Simulation summary

Formula, Space group, System, Theory, Remark, Result, measured
CaAg2Ga, Pnma, -, r2SCAN, -, cell volume per atom 21 A^3/atom, -
Ta5Co intermetallic, Cmmm, "(100) face, t_film = 9.1 Å", PBEsol, -, density of electronic states g(E) within roughly 0.2 eV on either side of the Fermi level 0.960 states/eV per atom, -
Rh5Cu intermetallic, P4/mmm, "(110) face, t_film = 5.7 Å", r²SCAN+rVV10+SOC, -, density of electronic states g(E) within roughly 0.2 eV on either side of the Fermi level 1.661 states/eV per atom, -
Nb8Ni intermetallic, I4/mmm, "(110) face, t_film = 13.5 Å", PET-OMat-S (machine-learned potential), -, surface energy 2.2 J m-2, -
Ca3Au2AgIn3 intermetallic, P-62m, "(10-10) face, t_film = 13.7 Å", r²SCAN+SOC, doubtful, density of electronic states g(E) within roughly 0.2 eV on either side of the Fermi level 0.448 states/eV per atom, -
gunningite (H2ZnSO5), -, "neutral Zn-on-S antisite, 36 atoms/cell", r2SCAN, -, average outward movement of the atoms coordinating the defect site 0.383 Å; largest host-atom relaxation distance 0.464 Å, -
BaSr4Ca4 intermetallic, I4/mmm, "neutral Ba-on-Ca antisite, 27-atom supercell, referenced to the pure elements", PBEsol, -, E_f 0.1 eV, -
Pd6Au2Ag intermetallic, C2/m, -, HSE06, -, density of electronic states g(E) within roughly 0.4 eV on either side of the Fermi level 0.716 states/eV per atom, -
In4Ga3AlSb8 (indium gallium aluminum antimonide), Cm, "neutral interstitial O, 32 atoms/cell", PBEsol, doubtful: it relaxed to a cell whose proportions differ from the given one's by over 8%, computed energy separation between the highest filled and lowest empty states 0.000 eV, -
Hg4CdSe2Te3, I-4m2, -, Stillinger-Weber (force field), -, cell volume per atom 31 A^3/atom, -
tetragonal lanthanum vanadate, I4_1/amd, -, mBEEF, -, computed largest energy gap near the Fermi level 3.563 eV; computed energy separation between the highest filled and lowest empty states 3.563 eV, "LaVO4 (monoclinic monazite, P21/c): band gap 3.5 eV (powder)"
Sc2Zr3C4, C2/m, "(001) surface, 14.1 Å film", r2SCAN, -, density of electronic states g(E) within roughly 0.2 eV on either side of the Fermi level 0.454 states/eV per atom, -
palladium ditelluride (PdTe2), Pnma, "neutral vacant Pd site, 24-atom simulation cell, Te-rich chemical potentials", HSE06, doubtful: it includes the strain energy of another functional's geometry, E_f 0.8 eV, -
Cs2InCrCl6 (cesium indium chromium chloride), Fm-3m, -, HISS, not the ground state, largest on-site spin moment 2.919 μ_B, -
sodium peroxide (NaO), Cmce, "(110) face, t_film = 4.3 Å", r2SCAN, -, electron affinity (EA) 0.9 eV, -
Ca3Cu7ZnAg, R-3m, -, PET-OMAD-S (machine-learned potential), -, formation enthalpy -0.1 eV per atom, -
V3B2 (vanadium boride), P4/mbm, "substitutional In impurity at the vanadium site (6-fold site), on 1 of 18 sublattice sites", HSE06, -, density of electronic states g(E) within roughly 0.4 eV on either side of the Fermi level 0.283 states/eV per atom, -
La6IrP2Se3, P-1, "neutral La interstitial, 36-atom cell, from the pure elements", PBEsol, -, E_f 3.0 eV, -
BaRhCu2 intermetallic, R-3m, -, r2SCAN, -, density of electronic states g(E) within roughly 0.2 eV on either side of the Fermi level 0.488 states/eV per atom; mean carrier speed at the Fermi energy 4.996 10⁵ m/s, -
Cu3AuIn8, P422, -, r²SCAN+SOC, -, density of electronic states g(E) within roughly 0.4 eV on either side of the Fermi level 0.327 states/eV per atom, -
Ta2CoNi5Al4 intermetallic, I4/mmm, -, LDA, -, density of electronic states g(E) within roughly 0.4 eV on either side of the Fermi level 0.681 states/eV per atom, -
calcium tungstate (CaWO4), C2/c, -, HSE06, -, computed largest energy gap near the Fermi level 5.591 eV; computed energy separation between the highest filled and lowest empty states 5.591 eV, -
CsAuSe3, C2/c, "(001) surface, 14.1 Å film", PBEsol, -, surface energy 0.1 J m-2, -
ScF3, Pm-3m, -, LDA, -, longitudinal wave speed c_L in a polycrystal 7.838 km s⁻¹; polycrystalline shear wave velocity 3.921 km s⁻¹; Debye temperature Θ_D from the average sound velocity 524.3 K, -